## Nb3W3AlSn (space group R3)
r2SCAN results
density of states within about 0.2 eV of the Fermi level: 0.481 states/eV per atom

## Sr2Zn3NiSi4N2 (space group C222)
PET-OMat-S (machine-learned potential) results
transverse speed of sound in a polycrystal: 2.916 km/s
elastic Debye temperature: 379.4 K

## WAgPtNi (space group I-4m2)
r2SCAN results
density of states within about 0.2 eV of the Fermi level: 0.745 states/eV per atom
mean Fermi velocity: 2.983 10⁵ m/s
Drude plasma energy (mean over directions): 3.862 eV
Drude plasma energy (in the basal plane): 4.470 eV
Drude plasma energy (along c): 2.191 eV
resistivity times mean free path, ρλ (mean over directions): 12.14 10⁻¹⁶ Ω m²

## LiHfPdGa (space group F-43m), using the LiTiPdGa cell parameters
PBEsol results
remark: without LO-TO splitting
highest zone-center phonon: 444 cm⁻¹

## ScWF6 (space group Fm-3m)
r2SCAN results
lattice constant a: 8.093 Å
density: 4.295 g/cm³
mean distance to the nearest neighbour: 2.017 Å

## Sr5Mg (space group P4/mmm), on the lattice of Ca5Mg
r2SCAN results
mean distance to the nearest neighbour: 3.667 Å
mean distance from the Sr site to its first shell of neighbours: 3.858 Å

## CdSe (space group Cmc2_1)
Stillinger-Weber (force field) results
volume: 27.7 Å³ per atom
observed: CdSe (P63mc): volume 28.05 Å³/atom (diffraction)

## V2MoCr (space group Fm-3m)
HSE06 results
remark: doubtful: it includes the strain energy of another functional's geometry
formation energy: 0.19 eV per atom

## In5AlP4Sb2 (space group P3m1), -0.75% uniaxial strain along [1-100]
r2SCAN results
lattice constant a: 4.252 Å
lattice constant c: 21.11 Å
density: 4.840 g/cm³
mean distance to the nearest neighbour: 2.568 Å
shortest distance from Al to its first shell of neighbours: 2.363 Å
longest distance from Al to its first shell of neighbours: 2.547 Å

## VWAgPt (space group Pmmm)
r2SCAN results
density of states within about 0.2 eV of the Fermi level: 0.973 states/eV per atom
mean Fermi velocity: 3.360 10⁵ m/s
Drude plasma energy (mean over directions): 5.189 eV
resistivity times mean free path, ρλ (mean over directions): 7.553 10⁻¹⁶ Ω m²

## SrH2PbO2Br2 (space group Cm)
LAK results
electron effective mass: 0.64 electron masses

## LiTaSe3 (space group R3c)
r2SCAN+D3(BJ)-ATM results
formation energy: -0.93 eV per atom

## YMgB4 (space group P6/mmm), 1 + 1 superlattice
HSE06 results
computed band gap: 0.00 eV

## Ba3Ca3SeS5 (space group Cm)
r2SCAN results
hole mass (harmonic mean over directions): 0.592 m_e
highest zone-centre vibration of the computed cell: 241.0 cm⁻¹
energy of mixing from BaCaS2 and BaCaSe2 in the R-3m structure: 3.985 meV/atom

## Ca4YScSe6 (space group C2/m)
WC results
computed band gap: 0.00 eV

## Al3In3P4As2 (space group P3m1)
HSE06 results
computed band gap: 1.58 eV

## Y3Ru2Ni (space group P4/mmm), -1% biaxial strain in the (110) plane
HSE06 results
energy relative to the unstrained cell: 2.422 meV/atom
mean in-plane stress, positive in tension: -2.028 GPa

## YGaN2 (space group P-4m2), +1% [100] uniaxial strain, lateral dimensions fixed
HSE06 results
computed smallest direct gap: 2.832 eV

## In5AlP4As2 (space group P3m1)
r2SCAN+D4 results
formation energy: -0.40 eV per atom

## LaAuGa2Al4 (space group P4/mmm)
PET-MAD-S 1.6 (machine-learned potential) results
shear modulus (Hill average): 46.76 GPa
Young's modulus (Hill average): 120.1 GPa
elastic constant C11: 154.6 GPa
elastic constant C12: 45.31 GPa
elastic constant C13: 71.09 GPa
elastic constant C33: 153.7 GPa

## CaAgSeCl (space group R-3m)
r2SCAN+D3(BJ) results
formation energy: -1.66 eV per atom

## ScFBrI (space group R3m)
rVV10 results
formation energy: -2.44 eV per atom

## NaAgYInI6 (space group R3), under biaxial strain of -1% in the (0001) plane
HSE06 results
remark: without LO-TO splitting
highest zone-center phonon: 160 cm⁻¹

## HfTiSe2Te2 (space group P3m1), under biaxial strain of -2% in the (0001) plane
r2SCAN+rVV10 results
strain normal to the (0001) plane: 1.237 %